DFT results

hcp Au (space group P63/mmc) by optB88-vdW => average electron speed at the Fermi level 12.98 10⁵ m/s, G_H 36.09 GPa, Young's modulus (Voigt–Reuss–Hill average) 101.0 GPa; vs expt.: Au (Fm-3m): shear modulus = 29 GPa; Au (fcc, Fm-3m): Young's modulus = 78 GPa
WHfTe4, nanosheet by DFT (PBE) => average nearest-neighbor distance 2.793 Å, thickness d from the bottommost to the topmost atom 3.850 Å, unit-cell parameter a 3.694 Å, b-axis length 6.452 Å, mean Hf-site bond distance (CN = 6) 2.880 Å
NbP (space group I4_1md), (100)-plane biaxial strain: -2.4% by DFT-LDA => mean atomic volume 15.0 Å³/atom
MgZn2 (space group C2/c) by DFT (PBE) => average DOS within approximately ±0.2 eV of the Fermi level 0.254 states/eV per atom, energy per atom referenced to the P63/mmc structure 82.88 meV/atom
HfZrGe2O8 (space group C222) by CHGNet 0.3.0 (machine-learned potential) (remark: without LO-TO splitting) => top zone-centre optical mode 818 cm⁻¹
L12 AuCu3 (space group Pm-3m), on the lattice of PdCu3 by r2SCAN meta-GGA => average DOS within approximately ±0.2 eV of the Fermi level 0.263 states/eV per atom, G_H 64.01 GPa, Young's modulus (Voigt–Reuss–Hill average) 173.9 GPa, elastic stiffness coefficient c11 253.9 GPa, elastic stiffness coefficient c12 180.8 GPa, elastic stiffness coefficient c44 93.16 GPa; vs expt.: unstrained AuCu3 (L1_2, Pm-3m): C11 = 187 GPa (single crystal, 298 K); unstrained AuCu3 (Pm-3m): C44 = 66.3 GPa (single crystal); unstrained AuCu3 (fcc, Fm-3m): Young's modulus = 114.74 GPa (polycrystal); unstrained AuCu3 (fcc, Pm-3m): C12 = 138.3 GPa (single crystal, ordered)
CoNiCu2 (space group Pmm2), under uniaxial strain of +1% in the [100] direction by DFT (PBE) => average DOS within approximately ±0.2 eV of the Fermi level 0.908 states/eV per atom, spin polarisation in the vicinity of the Fermi level -56.72 %, maximum site-projected spin moment 1.788 μ_B, energy difference ΔE with respect to the unstrained lattice 0.512 meV/atom
RuNiSi4 (space group R-3m) by DFT (PBEsol) => formation enthalpy -0.40 eV/atom
Ge3As4 (space group P6_3) by SevenNet-0 (machine-learned potential) => mean atomic volume 27.9 Å³/atom
monoclinic BaBiO3 (space group C2/m) by DFT-LDA (remark: doubtful: it includes the strain energy of another functional's geometry) => formation enthalpy -2.20 eV/atom
TiWAgCu (space group P4mm) by PET-OMat-S (machine-learned potential) => elastic stiffness coefficient c11 142.9 GPa, elastic stiffness coefficient c12 178.7 GPa, elastic stiffness coefficient c13 112.1 GPa, elastic stiffness coefficient c33 197.6 GPa, elastic stiffness coefficient c44 64.81 GPa
Tl2ClI, nanosheet, +1.5% in-plane biaxial strain by HSE06@PBE => calculated lowest direct bandgap 2.954 eV
FeSi (space group P63/mmc), started as NiAs type by DFT (PBEsol) => ρ 6.287 g/cm^3, average nearest-neighbor distance 2.345 Å, unit-cell parameter a 2.705 Å, unit-cell edge length c 6.997 Å, d_min(Fe–any atom) 2.345 Å; vs expt.: FeSi (P213): density = 6.1 g/cm³ (300 K)
Mg3Zn2CdS3Se3 (space group P31m) by DFT (PBEsol) (remark: without LO-TO splitting) => top zone-centre optical mode 342 cm⁻¹
berlinite (AlPO4) (space group P3121) by DFT (PBEsol) => average electron effective mass 0.51 m0
Nb2S5 (space group I4/mmm), at 2 GPa by DFT-LDA => average DOS within approximately ±0.2 eV of the Fermi level 0.429 states/eV per atom
Nb2WCN2 (space group P3m1) by MACE-MPA-0 (machine-learned potential) => bulk modulus K 352 GPa
FeCoB2 (space group Pmn2_1) by DFT (PBE) => average DOS within approximately ±0.2 eV of the Fermi level 0.602 states/eV per atom, spin polarisation in the vicinity of the Fermi level -66.29 %, maximum site-projected spin moment 1.257 μ_B
KAgMnS2 (space group I-4m2) by DFT (PBEsol) (remark: not the ground state) => hole effective mass (harmonic mean over directions) 1.639 m0, G_H 13.39 GPa, Young's modulus (Voigt–Reuss–Hill average) 35.52 GPa, elastic stiffness coefficient c11 76.06 GPa, elastic stiffness coefficient c12 21.66 GPa, elastic stiffness coefficient c13 17.23 GPa
CoTe (space group P63/mmc), -0.75% biaxial strain in the (0001) plane by r2SCAN+SOC => mean atomic volume 17.1 Å³/atom
MgGeO2 (space group P4mm) by HSE06@PBE => calculated lowest direct bandgap 2.483 eV
WP2 (space group P6_3/mmc) by PET-OMAD-S (machine-learned potential) => lowest zone-center optical phonon frequency (negative if imaginary) 71.63 cm⁻¹
ZrGeO4 (space group P4/nbm) by r2SCAN meta-GGA => mean atomic volume 10.3 Å³/atom; vs expt.: ZrGeO4 (I41/a): volume = 10.41 Å³/atom (diffraction)
SnPbO3 (space group Amm2), (001)-plane biaxial strain: -1.2% by GLLB-SC => hole effective mass (harmonic mean over directions) 0.917 m0
AgP2 (space group P21/c) by PBEsol+D3 => hole effective mass (harmonic mean over directions) 0.294 m0
CrAsPO7 (space group P2_1) by PBE+U => net magnetic moment μ 0.20 Bohr magnetons per atom
trigonal K2GeF6, cell parameters taken from K2IrF6 by DFT (PBEsol) => calculated lowest direct bandgap 5.977 eV
CdHgSe2 (space group R3m), (0001)-plane biaxial strain: -1% by r2SCAN meta-GGA => strain perpendicular to the (0001) plane 0.921 %
ZnSi2O5 (space group Cmcm) by DFT (PBEsol) (remark: doubtful) => hole effective mass (harmonic mean over directions) 3.241 m0
ScTaO4 (space group C2/c) by DFT (PBE) => energy per atom referenced to the P-4m2 structure -92.82 meV/atom
Mg2LaNbO6 (space group Fm-3m) by DFT (PBEsol) (remark: without LO-TO splitting) => top zone-centre optical mode 872 cm⁻¹
Ga4PAs3 (space group Pmm2) by DFT (PBE) => calculated bandgap 0.43 eV; vs expt.: Ga4PAs3 (alloy, F-43m): band gap = 1.72 eV (film, photoluminescence)